Simulation summary

Experiment gives NaBF4 (Cmcm) a formation enthalpy of -1844.7 kJ/mol (298 K). According to DFT-PBE, orthorhombic NaBF4 has a formation energy of -2.95 eV per atom.
When Ga2HgSe4 (I-4) is measured, the smallest direct gap is 1.95 eV (thiogallate, 300 K, optical). At the LC-ωPBE level, defect chalcopyrite Ga2HgSe4 (I-4) (r2SCAN+rVV10 optimized structure) shows a calculated smallest direct gap of 6.30 eV.
Measurements on GaCuS2 (I-42d) find a volume of 18.75 Å³/atom (diffraction). At the PBEsol, at 300 K with vibrations, on the crystal relaxed again in that level, chalcopyrite GaCuS2 shows an atomic volume of 18.4 Å^3/atom.
According to DFT (LDA), tetragonal UAs2 (P4/nmm) (remark: in its own antiferromagnetic order) has a net magnetic moment μ of 0.00 Bohr magnetons per atom.
Experimentally, AlAgSe2 (I-42d) has a volume of 23.83 Å³/atom (diffraction). At the vdW-DF-cx level, chalcopyrite AlAgSe2 shows an atomic volume of 24.3 Å^3/atom.
Experimentally, Ni2Si (Pnma) has a bulk modulus of 147 GPa (orthorhombic Pbnm, x-ray diffraction). At the rev-vdW-DF2 level, orthorhombic Ni2Si shows a bulk elastic modulus of 197 GPa.
At the SCAN level, karrooite (Ti2MgO5) shows an elastic stiffness constant C33 of 271 GPa, an elastic stiffness constant C44 of 82.9 GPa and an elastic stiffness constant C66 of 56.1 GPa.
When CuSe (P63/mmc) is measured, a = 3.976, c = 17.243 Å (B18). According to AM05, klockmannite CuSe (P63/mmc) has a unit-cell parameter a of 3.965 angstrom and a cell parameter along the c axis of 17.212 angstrom.
In the lab, TaTl3S4 (I-43m) shows a band gap of 2.7 eV (optical absorption edge). According to r²SCAN0, cubic TaTl3S4 (I-43m) has a calculated smallest direct gap of 4.28 eV.
As measured, Al2Y (Fd-3m) has a formation enthalpy of -160 kJ/mol (give or take 0.026, at 298 K, by high-temperature Calvet calorimetry). According to DFT-PBE, C15 Al2Y has a formation energy of -0.54 eV per atom.
At the PBE0 level, tetragonal TiAg2Cs2S4 (P42/mcm) shows a calculated smallest direct gap of 3.70 eV.
When NbB (Cmcm) is measured, the Debye temperature is 566 K (calorimetric, traces of Nb3B2, low-temperature specific heat). According to revPBE, CrB-type NbB (Cmcm) has a longitudinal wave velocity v_l of 8.35 km/s, a transverse sound velocity of 5.14 km/s and a Debye temperature of 745 K.
In the lab, RbI (Fm-3m) shows a formation enthalpy of -333.9 kJ/mol (B1, 298.15 K). According to rVV10, rock-salt RbI (Fm-3m) has a formation energy of -1.52 eV per atom.
When NbNi3 (Pmmn) is measured, the volume is 12.32 Å³/atom (diffraction). At the MACE-MPA-0 (a learned potential that was trained on PBE), at its own relaxed structure and not DFT's level, NbNi3 (Pmmn) shows an atomic volume of 12.5 Å^3/atom.
In the lab, LaCu2 (P6/mmm) shows a = 4.345, c = 3.819 Å (diffraction). According to optB86b-vdW, LaCu2 (P6/mmm) has a unit-cell parameter a of 4.309 angstrom and a cell parameter along the c axis of 3.798 angstrom.
Experiment gives WO3 (P21/c) a volume of 13.22 Å³/atom (diffraction). At the optB88-vdW level, monoclinic WO3 (P21/c) shows an atomic volume of 13.2 Å^3/atom.